DFT results

PBEsol gives ordered Mg0.5Zn0.5SnO3 (R3, No. 146) (external pressure of 8 GPa) a harmonic mean of the directional hole effective masses of 1.923 m₀.
r2SCAN predicts that half-Heusler TiCoAs has a volume of 14.4 Å³/atom.
HSE06@PBE gives Li2TaNbO6 (R3) (+0.8% biaxial strain in the (0001) plane) a calculated minimum direct energy gap of 5.568 eV.
SevenNet-l3i5 (machine-learned potential) predicts that Ta2NbCo9 (P-3m1, No. 164) has a volume of 12.1 Å³/atom.
r2SCAN gives PbMnCl6 (Pmma, No. 51) (lattice fixed to that of PbTiCl6) (remark: doubtful) a N(E) within ~0.4 eV of E_F of 0.564 states/eV per atom and a spin polarisation in the vicinity of the Fermi level of 53.46 %.
MS2 gives ordered Ge0.5Si2.5N4 (Pm, No. 6) a harmonic mean of the directional hole effective masses of 1.093 m₀.
PBEsol gives Sr2GaNbO6 (Fm-3m, No. 225) a density of 5.895 g/cm^3, a mean nearest-neighbour (NN) spacing of 2.132 Å, a cell parameter a of 7.878 Å and a mean Nb-site bond distance (CN = 6) of 1.970 Å.
PBE gives ordered Ge0.5Si0.5C (P3m1, No. 156) an orientationally averaged electronic relative permittivity ε_r,∞ of 7.412, a static refractive index n(0) averaged over directions of 2.723 and a Δn (n_e − n_o) of 0.082.
r2SCAN gives AgIn (P4/mmm) (on the lattice of CuIn) a N(E) within ~0.2 eV of E_F of 0.290 states/eV per atom and a Fermi velocity averaged over the Fermi surface of 11.96 10⁵ m/s.
LAK predicts that ScTaO4 (P-4m2, No. 115) (remark: doubtful) has an average electron effective mass of 0.73 m₀.
PBE predicts that Zn2SnGeO6 (R3) (+2% biaxial strain in the (0001) plane) has a cell parameter a of 5.319 Å, a unit-cell parameter c of 13.54 Å, a density of 6.278 g/cm^3, a mean nearest-neighbour (NN) spacing of 1.984 Å, a shortest O–neighbor distance in the first coordination shell of 1.930 Å and a first-shell O bond distance (max.) of 2.369 Å.
PBEsol predicts that HgInGaSe4 (Aem2, No. 39) has a cell parameter a of 8.071 Å, a lattice parameter b of 7.989 Å, a unit-cell parameter c of 11.51 Å, a density of 6.273 g/cm^3, a mean nearest-neighbour (NN) spacing of 2.494 Å and a shortest Se–neighbor distance in the first coordination shell of 2.403 Å.
PBE predicts that SrNi2In3 (P6/mmm) has a maximum site-projected spin moment of 0.000 μB.
PBE predicts that LaAlSi (I41md, No. 109) (+2% (001) biaxial strain) has a volume of 23.5 Å³/atom.
PET-OMat-S (machine-learned potential) predicts that ScTl2GaSe4 (P2/m, No. 10) has a shear modulus (VRH average) of 18.61 GPa and a Young's modulus (Voigt–Reuss–Hill average) of 48.69 GPa.
PBE gives ordered SnGe0.5Si0.5O3 (R3, No. 146) a calculated E_gap of 2.03 eV.
HSEsol predicts that YSc2InN4 (I4/mmm) (+2.25% shear strain between [110] and [001]) has a calculated E_gap of 1.56 eV.
LDA gives ordered In0.25Ga0.75N (R3m, No. 160) a harmonic mean of the directional hole effective masses of 0.249 m₀.
PBEsol gives IrRh (P-3m1, No. 164) a density of 17.62 g/cm^3, a mean nearest-neighbour (NN) spacing of 2.684 Å, a cell parameter a of 2.708 Å, a unit-cell parameter c of 17.51 Å and a mean Rh-site bond distance (CN = 12) of 2.695 Å.
PBE predicts that InGaN2 (Pmn21) (+2% uniaxial strain along [010]) has a cell parameter a of 3.364 Å, a lattice parameter b of 6.064 Å, a unit-cell parameter c of 5.453 Å, a density of 6.345 g/cm^3, a mean nearest-neighbour (NN) spacing of 2.024 Å and a shortest Ga–neighbor distance in the first coordination shell of 1.964 Å.
PBE predicts that a two-dimensional crystal of ZrSeTe has an E_form of -1.12 eV/atom.
PBE predicts that Zr4CAs4 (I4/mmm, No. 139) has a calculated E_gap of 0.00 eV.
LDA gives Zn2AsBr (P3m1, No. 156) (+1.5% (11-20) biaxial strain) a volume of 24.1 Å³/atom.
LDA predicts that Mg2PdZn (P4/mmm, No. 123) (+1% strain applied along the [001] axis) has a calculated E_gap of 0.00 eV.
PET-MAD-S 1.6 (machine-learned potential) gives Ag2Cu2Al (R3m) (+3.6% uniaxial strain along [0001]) a volume of 15.0 Å³/atom.
PBE+SOC gives γ-Ni a magnetic moment of 0.59 Bohr magnetons per atom. Measurements on it find a saturation moment per atom of 0.604 μB (fcc).
PBEsol gives RuCoGeSi (P4mm, No. 99) a density of 8.986 g/cm^3, a mean nearest-neighbour (NN) spacing of 2.463 Å, a cell parameter a of 2.917 Å, a unit-cell parameter c of 5.664 Å and a mean Co-site bond distance (CN = 13) of 2.618 Å.
PBE gives ordered Al0.5In1.5NAs (Pm, No. 6) a volume of 20.1 Å³/atom.
r2SCAN+rVV10 predicts that α-GeSe (Pnma, No. 62) has a cell parameter a of 11.01 Å, a lattice parameter b of 3.803 Å, a unit-cell parameter c of 4.535 Å, a density of 5.305 g/cm^3, a mean nearest-neighbour (NN) spacing of 2.557 Å and a shortest Se–neighbor distance in the first coordination shell of 2.557 Å. Experimentally, GeSe (Pnma) has a = 10.828, b = 3.834, c = 4.382 Å (orthorhombic Pnma, 300 K, Pnma setting, powder XRD, on the paper's own axes) and a density of 5.6 g/cm³ (orthorhombic, 298 K).
r2SCAN gives zinc-blende CdS (F-43m, No. 216) an average electron effective mass of 0.15 m₀. When CdS (wurtzite, zincblende) is measured, the electron mass is 0.21 m_e (300 K).
r2SCAN predicts that Si4C3Ge (Amm2) (+1.6% uniaxial strain along [010]) has a cell parameter a of 3.199 Å, a lattice parameter b of 6.768 Å, a unit-cell parameter c of 9.395 Å, a density of 3.609 g/cm^3, a mean nearest-neighbour (NN) spacing of 1.962 Å and a shortest Ge–neighbor distance in the first coordination shell of 2.228 Å.
PBE gives Mn2Fe2PtNi5 (P4mm, No. 99) (+1% [001] uniaxial strain, lateral dimensions fixed) a N(E) within ~0.2 eV of E_F of 1.007 states/eV per atom, a spin polarisation in the vicinity of the Fermi level of -43.00 %, a maximum site-projected spin moment of 3.370 μB, an energy difference ΔE with respect to the unstrained lattice of 0.922 meV atom⁻¹ and a stress along the uniaxial loading direction (positive for tension) of 2.212 GPa.